Simulation summary

MoO6W (P4mm, no. 99)
functional: r²SCAN+D4
formation energy: -2.17 eV/atom

O5V2 (P4, no. 75), non-spin-polarized
functional: r2SCAN meta-GGA
volume: 12.8 Å³/atom
experimental value: O5V2 (Pmmn): volume = 12.80 Å³/atom (292 K, diffraction)

InO6SbSn (P312, no. 149)
functional: a calculation of effective masses (r²SCAN on HSE06's structure, without spin-orbit coupling)
mean hole mass: 3.87 mₑ
density-of-states mass of the electrons: 0.22 mₑ
electron mass in the lightest direction: 0.22 mₑ
electron mass in the heaviest direction: 0.24 mₑ
electrons' distance to the next band at their edge: 5.00 eV
density-of-states mass of the holes: 13.08 mₑ

A15 SbTa3
functional: r2SCAN meta-GGA
phonon-limited resistivity at 300 K along the best direction in r2SCAN: 63.54 μΩ cm
ratio of the highest to the lowest resistivity by direction in r2SCAN: 1
phonon-limited resistivity at 77 K by Ziman's formula in r2SCAN: 10.96 μΩ cm
rise of the phonon-limited resistivity with temperature at 300 K in r2SCAN: 0.355 % per K
Drude lifetime of the electrons at 300 K: 11.8 fs
plasma energy in r2SCAN: 2.55 eV

ClOSc (Pmmn, no. 59)
functional: r²SCAN+rVV10
density-of-states mass of the electrons: 4.35 mₑ
electron mass in the lightest direction: 0.86 mₑ
electrons' distance to the next band at their edge: 0.11 eV
density-of-states mass of the holes: 3.66 mₑ
hole mass in the lightest direction: 1.45 mₑ
hole mass in the heaviest direction: 6.85 mₑ

BiLiS2 (I41/amd, no. 141)
functional: r2SCAN meta-GGA
electronic permittivity: 15.60

CaI2 (P-3m1, no. 164)
functional: G0W0 from r²SCAN (with r²SCAN's spin-orbit coupling added)
calculated least direct gap by G0W0 with spin-orbit coupling: 6.46 eV
calculated excess of the least direct gap over the band gap by G0W0 with spin-orbit coupling: 0.68 eV

CsRb2Ag3As2 (R-3m)
functional: r²SCAN+rVV10 with independent particles and r²SCAN+rVV10's gap, where absorption reaches 1 per μm
photon energy at which absorption reaches 1 per μm: 1.51 eV

AgLiO (P-6m2, no. 187)
functional: HSE06 hybrid DFT
calculated least direct gap: 2.63 eV

IrNSr (P42/mmc, no. 131)
functional: PBEsol, harmonic
lowest optical phonon at Γ (negative if imaginary) by PBEsol: 64 cm⁻¹
highest phonon at Γ without the LO shift by PBEsol: 855 cm⁻¹
lowest phonon among the waves that double the cell (negative if imaginary) by PBEsol: 37 cm⁻¹
most imaginary phonon (negative, or 0 if there is none) by PBEsol: 0 cm⁻¹
top of the phonon spectrum by PBEsol: 919 cm⁻¹
mean phonon frequency by PBEsol: 274 cm⁻¹

Ti4Mo2CoGe (P4/mmm)
functional: a learned potential, which relaxed it where DFT didn't
volume, as a learned potential alone relaxes it: 14.84 Å³ per atom
formation energy, as a learned potential alone relaxes it: -0.282 eV per atom
energy above rivals, as a learned potential alone relaxes it: 80 meV per atom

Ca2CdPt2 (Immm, no. 71)
functional: r²SCAN+rVV10, for the best-conducting or the mean polarisation
remark: above a zero of ε1 at 7.35 eV that is too damped to count
energy of the lowest plasmon for the best-conducting or the mean polarisation: 10.36 eV

Cl3InMg (Pm-3m, no. 221)
functional: r²SCAN+rVV10 with independent particles and G0W0's gap
electronic permittivity by independent particles: 3.50
Abbe number: 33.7
spread of the onset of absorption between polarisations: 0.00 eV
absorption coefficient at 230 nm: 0.00 per μm

KNb3Sb5 (P6/mmm, no. 191)
functional: r2SCAN meta-GGA
volume: 29.5 Å³/atom

O4Sn3 (P21/c, no. 14)
functional: a calculation of effective masses (r²SCAN on HSE06's structure, without spin-orbit coupling)
mean hole mass: 1.43 mₑ
density-of-states mass of the electrons: 1.10 mₑ
electron mass in the lightest direction: 0.29 mₑ
electron mass in the heaviest direction: 2.55 mₑ
electrons' distance to the next band at their edge: 0.70 eV
density-of-states mass of the holes: 3.43 mₑ

Cl6Cs2CuSb (Fm-3m, no. 225)
functional: HSE06 hybrid DFT
volume: 28.9 Å³/atom

BC4N4Tl (I41/a, no. 88)
functional: r2SCAN meta-GGA
remark: without LO-TO splitting
highest zone-center phonon frequency: 2289 cm-1

NbS4Ti (Pmma, no. 51)
functional: r2SCAN meta-GGA
width of the hyperbolic range of photon energy: 0.00 eV
chroma C*: 4
lightness L*: 61
redness a*: -2
yellowness b*: -4
share of sunlight that a flat surface absorbs: 69 %

AsGaGeSi (R3m, no. 160)
functional: r2SCAN meta-GGA
static dielectric constant: 13.4

YAgS2 (R-3m)
functional: r2SCAN meta-GGA
electronic permittivity: 6.79
lowest optical vibration: 40 cm⁻¹
highest vibration at Γ, with the longitudinal shift: 307 cm⁻¹
frequency of Ag in step with its own copies: 45 cm⁻¹

Mg3SrTl (P4/nmm, no. 129)
functional: r2SCAN meta-GGA
net magnetic moment: 0.00 μB/atom

AcF3 (Pmmn)
functional: DFT (PBEsol)
static dielectric constant: 20.3

CaGaGe (P63/mmc)
functional: r2SCAN meta-GGA
density: 4.56 g/cm³
energy above competing phases: -22 meV/atom
cohesive energy: 3.55 eV/atom
states at Fermi level: 0.24 per eV per atom

LaNaSe4Sn (Ama2, no. 40)
functional: at 0 K, r²SCAN+rVV10
largest clamped Pockels coefficient r: 8.61 pm/V
largest clamped n³r: 151.8 pm/V
clamped n³r over the permittivity along the field in the best direction: 10.34 pm/V

C6K2PdSb2 (P-3m1, no. 164)
functional: r²SCAN+rVV10
density: 4.13 g/cm³
energy above competing phases: 53 meV/atom
cohesive energy: 5.49 eV/atom
states at Fermi level: 0.32 per eV per atom

Li2PtSb (F-43m, no. 216), wavelength: 633, thickness: 10
functional: DFT (PBEsol)
least plasma energy over polarisations: 6.11 eV
ratio of the second-greatest to the greatest of the three principal plasma energies: 1
width of the clear window above the lowest plasmon: 0.00 eV
reflectance at 633 nm: 25 %
plasmonic quality −ε1/ε2 at 633 nm: 0.16
lightness L*: 51

GaGe4Si3 (P-43m, no. 215), non-spin-polarized
functional: r2SCAN meta-GGA
formation energy: 0.07 eV/atom

CdIn2Sn2 (P-3m1)
functional: r²SCAN+rVV10
width of the hyperbolic range of photon energy: 0.00 eV
chroma C*: 0.00
lightness L*: 96
redness a*: 0.00
yellowness b*: 0.00
least plasma energy over polarisations: 7.80 eV

I4La3Na (P-3m1, no. 164)
functional: r2SCAN meta-GGA
net magnetic moment: 0.00 μB/atom

Li12BaHg (Fm-3c)
functional: r2SCAN meta-GGA
volume: 24.1 Å³/atom

PbRb2Sb4Te8 (P2/m, no. 10)
functional: r²SCAN+rVV10
formation energy: -0.41 eV/atom

ZnIn2Cl4 (Pnma)
functional: HSE06 hybrid DFT
calculated band gap: 4.07 eV